{"compound": "HfTiO4", "space_group": "P4/nbm", "method": "WC", "average volume per atom [A^3/atom]": 10.3}
{"compound": "ordered Zn0.25Cd0.75Te", "space_group": "P-43m", "method": "PET-MAD-S 1.6 (machine-learned potential)", "average volume per atom [A^3/atom]": 33.4}
{"compound": "Lu2Sc2As3P", "space_group": "I4/mmm", "method": "PBE", "average volume per atom [A^3/atom]": 21.5}
{"compound": "ordered Ge0.75Sn0.25", "space_group": "Pmn2_1", "method": "GFN1-xTB (tight binding)", "average volume per atom [A^3/atom]": 26.0}
{"compound": "PtAu3Ag intermetallic", "space_group": "P1", "method": "EAM (force field)", "average volume per atom [A^3/atom]": 16.4}
{"compound": "In2GaAlSb3As", "space_group": "Cm", "method": "vdW-DF-C09", "average volume per atom [A^3/atom]": 30.7}
{"compound": "TiO2(B)", "space_group": "C2/m", "method": "vdW-DF-cx", "average volume per atom [A^3/atom]": 12.0, "experiment": "TiO2 (P42/mnm): volume 10.39 Å³/atom (diffraction)"}
{"compound": "magnesium zinc oxide MgZn5O6", "space_group": "P31m", "method": "PBE", "average volume per atom [A^3/atom]": 12.4}
{"compound": "ordered SnS1.5Se0.5", "space_group": "Imm2", "method": "PBEsol", "average volume per atom [A^3/atom]": 23.9}
{"compound": "HPbOBr", "space_group": "Pnma", "method": "PBEsol", "average volume per atom [A^3/atom]": 18.5}
{"compound": "InGaSeTe", "space_group": "P3m1", "method": "PBE+D3(BJ)", "average volume per atom [A^3/atom]": 29.4}
{"compound": "Ca3Ag3AsP2", "space_group": "P-62m", "method": "PBEsol", "average volume per atom [A^3/atom]": 19.6}
{"compound": "ordered Ge0.75Si0.25", "space_group": "Cm", "method": "PET-OMat-S (machine-learned potential)", "average volume per atom [A^3/atom]": 22.9}
{"compound": "hafnium tantalum carbide HfTa3C4", "space_group": "P-43m", "method": "PET-MAD-S 1.6 (machine-learned potential)", "average volume per atom [A^3/atom]": 14.4}
{"compound": "Si5GeN8", "space_group": "R-3m", "method": "PBE", "average volume per atom [A^3/atom]": 8.7}
{"compound": "ordered Sn0.5Ge0.5O2", "space_group": "Cmmm", "method": "MACE-MPA-0 (machine-learned potential)", "average volume per atom [A^3/atom]": 11.1}
{"compound": "Co3Cu intermetallic", "space_group": "Pm-3m", "method": "PBE", "average volume per atom [A^3/atom]": 11.3}
{"compound": "thorium scandium arsenide ThScAs2", "space_group": "P4/mmm", "method": "PET-MAD-S 1.6 (machine-learned potential)", "average volume per atom [A^3/atom]": 24.6}
{"compound": "Hf3Se5S", "space_group": "P31m", "method": "rev-vdW-DF2", "average volume per atom [A^3/atom]": 24.4}
{"compound": "magnesium nickel oxide MgNiO2", "space_group": "R-3m", "method": "rigid-ion Morse (force field)", "average volume per atom [A^3/atom]": 9.4}
{"compound": "titanium nickel germanide TiNiGe", "space_group": "Pnma", "method": "PBEsol", "average volume per atom [A^3/atom]": 13.5}
{"compound": "LiBaBi", "space_group": "P-62m", "method": "PET-OMat-S+D3(BJ) (machine-learned potential)", "average volume per atom [A^3/atom]": 32.7}
{"compound": "scandium gallium oxide ScGaO3", "space_group": "R32", "method": "MACE-MPA-0 (machine-learned potential)", "average volume per atom [A^3/atom]": 11.0}
{"compound": "barium strontium titanium telluride BaSrTi2Te6", "space_group": "P-6m2", "method": "MACE-MPA-0 (machine-learned potential)", "average volume per atom [A^3/atom]": 31.2}
{"compound": "lutetium cobalt ruthenium boride Lu2CoRu5B4", "space_group": "Cmmm", "method": "PBE", "average volume per atom [A^3/atom]": 12.7}
{"compound": "Cd3ZnTe2Se2", "space_group": "Amm2", "method": "PET-OMAD-S+D3(BJ) (machine-learned potential)", "average volume per atom [A^3/atom]": 28.5}
{"compound": "barium titanium lead oxide Ba2TiPbO6", "space_group": "P4mm", "method": "SevenNet-0 (machine-learned potential)", "average volume per atom [A^3/atom]": 15.1}
{"compound": "lithium silver fluoride LiAgF2", "space_group": "P4/mmm", "method": "PBEsol", "average volume per atom [A^3/atom]": 11.5}
{"compound": "InGa3P3As", "space_group": "P1", "method": "PBEsol", "average volume per atom [A^3/atom]": 22.0}
{"compound": "YH3O3", "space_group": "P6_3/m", "method": "LDA", "average volume per atom [A^3/atom]": 8.0, "experiment": "volume 8.59 Å³/atom (diffraction)"}
{"compound": "Ga2Al3As2SbP2", "space_group": "Cm", "method": "PBE", "average volume per atom [A^3/atom]": 23.6}
{"compound": "GaAlSbP", "space_group": "P3m1", "method": "PBE+D3(BJ)", "average volume per atom [A^3/atom]": 24.6}